Simulation summary

PBEsol predicts that W (tungsten) (biaxially strained by -2% in the (001) plane) has a phonon contribution to the basal-plane electrical resistivity at 300 K of 4.779 μΩ cm, a phonon contribution to the c-axis resistivity at 300 K of 5.069 μΩ cm, an electron-phonon coupling parameter of 0.307 and an electronic MFP λ_e (T = 300 K) of 17.05 nm. Experimentally, unstrained W (Im-3m) has a resistivity of 5.6 μΩ cm (bulk) and an electron–phonon coupling constant of 0.28 (empirical, from tunnelling, Tc and specific heat). Experimentally, unstrained W (bcc, Im-3m) has a resistivity of 5.6 μΩ cm (298 K).
PBEsol gives TaWSi4 (Cmmm) an average volume per atom of 13.9 Å^3/atom.
LDA gives ordered Hf0.5Zr0.5VN2 (P4/mmm, no. 123) a total magnetic moment per atom of 0.00 Bohr magnetons per atom.
PET-OMAD-S (machine-learned potential) predicts that AgCuAl2 (R3m) has an average volume per atom of 15.0 Å^3/atom.
WC gives Heusler HfPd2Al (Fm-3m, no. 225) a density of states within about 0.2 eV of the Fermi energy of 0.583 states/eV per atom and a mean magnitude of the group velocity on the Fermi surface of 4.683 10⁵ m/s.
PET-OMat-S (machine-learned potential) gives AlMoC2 (P-6m2, no. 187) an E_f of 0.22 eV atom⁻¹.
PET-OMat-S (machine-learned potential) gives A15 triniobium tin (Pm-3n, no. 223) an average volume per atom of 18.9 Å^3/atom. Measurements on it find a volume of 18.49 Å³/atom (diffraction).
PBEsol gives ZnSe (zinc selenide) (biaxially strained by -2% in the (001) plane) a mass per unit volume of 5.464 g/cm^3, an average nearest-neighbor distance of 2.425 angstrom, a minimum first-shell coordination distance d_min of Zn of 2.425 angstrom, a largest Zn–ligand distance in the first coordination shell of 2.425 angstrom and an out-of-plane strain normal to (001) of 2.375 %. As measured, unstrained ZnSe (F-43m) has a density of 5.26 g/cm³ (300 K).
optB88-vdW predicts that antiperovskite Sc3AlC (remark: doubtful) has a density of states within about 0.2 eV of the Fermi energy of 0.189 states/eV per atom.
PET-MAD-S 1.6 (machine-learned potential) predicts that alpha-B (R-3m) (at 10 GPa) has a directionally averaged lattice thermal conductivity κ_L at 300 K of 121.4 W/(m·K), a basal-plane (⊥ c) lattice thermal conductivity at T = 300 K of 117.3 W/(m·K), a c-axis component of the lattice thermal conductivity tensor at 300 K of 129.4 W/(m·K) and a κ_l,avg (300 K, no isotope scattering) of 140.1 W/(m·K). Experimentally, B (phase not stated) at ambient pressure has a thermal conductivity of 27 W/(m K) (near room temperature). Experimentally, B (rhombic) at ambient pressure has a thermal conductivity of 27.4 W/(m K) (298 K). Experimentally, B (β-rhombohedral, R-3m) at ambient pressure has a thermal conductivity of 0.276 W/(cm K) (polycrystal, 300 K, recommended value, high purity).
PBE gives ordered Cs0.75Li0.25F (Pm-3m, no. 221) a bulk modulus K of 23 GPa.
LDA predicts that rock-salt NbC (Fm-3m) (+1.6% biaxial strain in the (111) plane) has a ρ_0λ within the basal plane of 7.283 10⁻¹⁶ Ω m² and a ρλ along the c-axis of 6.973 10⁻¹⁶ Ω m².